Task: estimate the r2SCAN+rVV10 result for tetragonal FeInRh2 (P4/mmm).
Answer: calculated band-gap energy 0.00 eV

Task: estimate the DD-r2SCANH result for monoclinic BrF3PdRbTl (Pm).
Answer: calculated band-gap energy 4.47 eV

Q: What does sX-LDA give for rhombohedral SSe4Zn5 (R3m)?
A: The calculated band-gap energy is 2.30 eV.
Experiment gives ZnS0.2Se0.8 (P63mc) a band gap of 2.84 eV (nanostructure, UV-vis absorption edge).

Q: What does HISS give for cubic CoMn2Si (F-43m) (using the Mn2RuSi cell parameters)?
A: The calculated band-gap energy is 0.00 eV.

Q: What does TPSS give for hexagonal AlCuNb (P63/mmc)?
A: The calculated band-gap energy is 0.00 eV.

Task: estimate the HSE06+D3(BJ) result for orthorhombic CdO4Sn3 (Amm2) (ε_biax = +2% in the (001) plane, all other strains zero) (remark: doubtful).
Answer: calculated band-gap energy 0.69 eV

Task: estimate the HISS+SOC result for orthorhombic AlIn2N5Sc2 (Imm2).
Answer: calculated band-gap energy 3.38 eV

Task: estimate the LDA result for rhombohedral Ba2STe (R-3m).
Answer: calculated band-gap energy 1.29 eV

Task: estimate the evGW0@r2SCAN result for orthorhombic Be3HgS2Se2 (Pmm2) ((001) plane strained biaxially by -1.6%).
Answer: calculated band-gap energy 2.61 eV

Q: What does HSE06 give for PdCu2In (P4/mmm)?
A: The calculated band-gap energy is 0.00 eV.

Q: What does HSE06 give for tetragonal InRh3 (I4/mmm)?
A: The calculated band-gap energy is 0.00 eV.

Task: estimate the r2SCAN+SOC result for trigonal C2In2TiZr3 (P3m1).
Answer: calculated band-gap energy 0.00 eV

Q: What does r²SCAN give for monoclinic MgO2V (C2/m)?
A: The calculated band-gap energy is 1.60 eV.

Task: estimate the HISS result for Cu2CoCrO4 (C2/m) (-2.4% biaxial strain in the (001) plane).
Answer: calculated band-gap energy 3.48 eV

Q: What does rVV10 give for tetragonal Bi2Cu2O2SSe (P4mm) (under uniaxial strain of +1.2% in the [001] direction)?
A: The calculated band-gap energy is 0.39 eV.
When unstrained BiCuOS0.5Se0.5 (alloy, P4/nmm) is measured, the band gap is 0.89 eV (infrared diffuse reflectance).

Task: estimate the HSEsol result for orthorhombic CoMn (Pmma).
Answer: calculated band-gap energy 0.00 eV